First-principles data

We ran r2SCANh on monoclinic Cd16Be7SnO24 (Pm) and found that its calculated band-gap energy is 0.00 eV. When monoclinic Ag8Cu8Zn8Sn7IrSe32 (C2) is calculated with r2SCAN+rVV10, the calculated band-gap energy is 0.00 eV. When tetragonal YRh2Si2 (I4/mmm) is calculated with r2SCAN meta-GGA, the calculated band-gap energy is 0.00 eV. We ran r2SCAN meta-GGA on Rb2FeO4 (Pnma) and found that its calculated band-gap energy is 1.86 eV. When cubic K3BiO3 (I-43m) is calculated with DD-r2SCANH with spin-orbit coupling, the calculated band-gap energy is 5.35 eV. We ran HSE06 hybrid DFT on kuramite Cu3SnS4 and found that its calculated band-gap energy is 0.00 eV. Experimentally, Cu3SnS4 (tetragonal, I-42m) has an optical gap of 1.47 eV (film, direct, p-type, 9.1e20 cm-3 holes, Tauc plot). When triclinic Hf7Nb(P2O7)8 (P1) is calculated with HSE06 hybrid DFT, the calculated band-gap energy is 2.16 eV. When CuPdS2 (C2/m) is calculated with HSE06 hybrid DFT, the calculated band-gap energy is 0.48 eV. We ran HSE06 hybrid DFT on cubic LuN (Fm-3m) and found that its calculated band-gap energy is 0.85 eV. Measurements on it find a band gap of 1.6 eV (rock-salt). We ran HSE06 hybrid DFT on tetragonal CuGa2SbTe2 (I-4m2) and found that its calculated band-gap energy is 0.59 eV. When orthorhombic BaYCuS3 (Cmcm) is calculated with DD-r2SCANH with spin-orbit coupling, the calculated band-gap energy is 2.50 eV. When tetragonal TlYTe4 (P4/nbm) is calculated with HSE06 hybrid DFT, the calculated band-gap energy is 0.52 eV. We ran HSE06 hybrid DFT on LiSCN (Pnma) and found that its calculated band-gap energy is 4.68 eV. We ran DD-r2SCANH with spin-orbit coupling on NbSbO4 (Pbcn) and found that its calculated band-gap energy is 4.08 eV. Measurements on NbSbO4 (Pna21) find a band gap of 3.12 eV (powder). When monoclinic ordered In0.125Ga0.875N (Cm) is calculated with HSE06 hybrid DFT, the calculated band-gap energy is 2.67 eV. When In3GaSb4 (P-43m) is calculated with HSE06+D3, the calculated band-gap energy is 0.64 eV. When Nd2MnGaO6 (P21/c) is calculated with HSE06 hybrid DFT (remark: 4f levels left out), the calculated band-gap energy is 2.74 eV. When BiNbO4 (P-1) is calculated with DD-r2SCANH with spin-orbit coupling, the calculated band-gap energy is 4.12 eV. Experiment gives it an optical gap of 3.36 eV (at an unstated temperature, by diffuse reflectance, on a polycrystal). We ran GW (G₀W₀@r2SCAN) on chalcopyrite BeSiAs2 (I-42d) (start: r²SCAN) and found that its calculated band-gap energy is 1.91 eV. When trigonal ordered Cd0.25Zn0.75O (P3m1) is calculated with HSE06 hybrid DFT, the calculated band-gap energy is 1.71 eV. In the lab, Cd0.25Zn0.75O (alloy, P63mc) shows a band gap of 2.46 eV (film, near-band-edge luminescence). We ran HSE06 hybrid DFT on tetragonal Zn2AsI (I-42d) and found that its calculated band-gap energy is 2.30 eV. We ran HSE06 hybrid DFT on delafossite SmCuO2 (remark: 4f levels left out) and found that its calculated band-gap energy is 3.82 eV. We ran evGW0 on Ag16InAl7B8O32 (I-4) and found that its calculated band-gap energy is 2.59 eV. We ran HSE06 hybrid DFT on triclinic ordered GeTe0.875S0.125 (P-1) and found that its calculated band-gap energy is 0.81 eV. When triclinic C3H3O3N7 (P-1) is calculated with HSE06 hybrid DFT, the calculated band-gap energy is 4.25 eV. When Ta16AgC8As7 (P-6m2) is calculated with r2SCAN meta-GGA, the calculated band-gap energy is 0.00 eV. When rhombohedral NaBO2 (R-3c) is calculated with HSE06 hybrid DFT, the calculated band-gap energy is 6.07 eV. When tetragonal In7IrAs8S32 (I-4) is calculated with HSE06 hybrid DFT, the calculated band-gap energy is 1.51 eV. When orthorhombic NiHfTe2 (Cmce) is calculated with HSE06 hybrid DFT, the calculated band-gap energy is 0.00 eV. When rhombohedral Ca15CdAl24O52 (R3m) is calculated with HSE06 hybrid DFT, the calculated band-gap energy is 5.35 eV. We ran r2SCAN meta-GGA on tetragonal Au7ZnAl2 (I4/mmm) and found that its calculated band-gap energy is 0.00 eV. When trigonal Lu3BiSe2 (P-3m1) is calculated with r2SCAN+rVV10, the calculated band-gap energy is 0.00 eV.